DFT results

crystal, symmetry, case, theory, result, measured
Cs₃MoO₃H₃, R3, -, hybrid DFT (HSE06), theoretical band gap 4.11 eV, -
ordered FrNa₀.₅Li₀.₅Se, P4̄m2, +3% uniaxial strain along [100], hybrid DFT (HSE06), lattice constant c 8.109 Å; density 5.274 g/cm³; mean distance to the nearest neighbour 3.113 Å; shortest distance from Na to its first shell of neighbours 2.838 Å; longest distance from Na to its first shell of neighbours 2.893 Å; mean transverse strain -0.925 %, -
Y₃AsS, P2₁/m, -, hybrid DFT (HSE06), theoretical band gap 0.00 eV, -
Ta (tantalum), Fd3̄m, -, DFT (PBEsol), density of states within about 0.2 eV of the Fermi level 1.063 states/eV per atom; shear modulus (Hill average) 65.95 GPa; Young's modulus (Hill average) 179.0 GPa; elastic constant C11 300.3 GPa; elastic constant C12 163.4 GPa; elastic constant C44 64.35 GPa, "Ta (Im-3m): shear modulus 69.3 GPa (ultrasonic interferometry at room temperature); Ta (bcc, Im-3m): Young's modulus 185 GPa (293 K)"
C₁₈H₁₀Cl₂O₂S₂, P2₁/c, -, r2SCAN+D3(BJ), hole mass (harmonic mean over directions) 2.914 m_e, -
RhPt₃Pd₂, P4/mmm, -, r2SCAN-L, density of states within about 0.2 eV of the Fermi level 1.970 states/eV per atom, -
PbHgZnTe3, I4mm, at 1 GPa, hybrid DFT (HSE06), density of states within about 0.2 eV of the Fermi level 0.376 states/eV per atom, -
Mg2SnSi2O8, C2/m, -, SevenNet-0 (machine-learned potential), volume 10.5 Å³/atom, -
Cd₅HgS₃Te₃, Cm, +0.8% biaxial strain in the (001) plane, hybrid DFT (HSE06), "theoretical smallest direct gap 1.129 eV; energy relative to the unstrained cell 1.064 meV/atom; mean in-plane stress, positive in tension 0.519 GPa", -
Cu2WCl6, R3, -, rev-vdW-DF2, energy of formation -0.72 eV/atom, -
ordered Mg₀.₂₅Cd₀.₂₅Hg₀.₅Se, I4̄2m, +2% biaxial strain in the (110) plane, DFT (r2SCAN), "energy relative to the unstrained cell 5.225 meV/atom; mean in-plane stress, positive in tension 1.514 GPa", -
AmCl₂, P2₁/c, -, DFT (PBEsol), density 6.590 g/cm³; mean distance to the nearest neighbour 2.836 Å; lattice constant b 7.113 Å; β of the conventional cell 98.88 °; mean distance from the Cl site to its first shell of neighbours 2.872 Å, "AmCl2 (PbCl2 type, Pnma): density 6.78 g/cm³"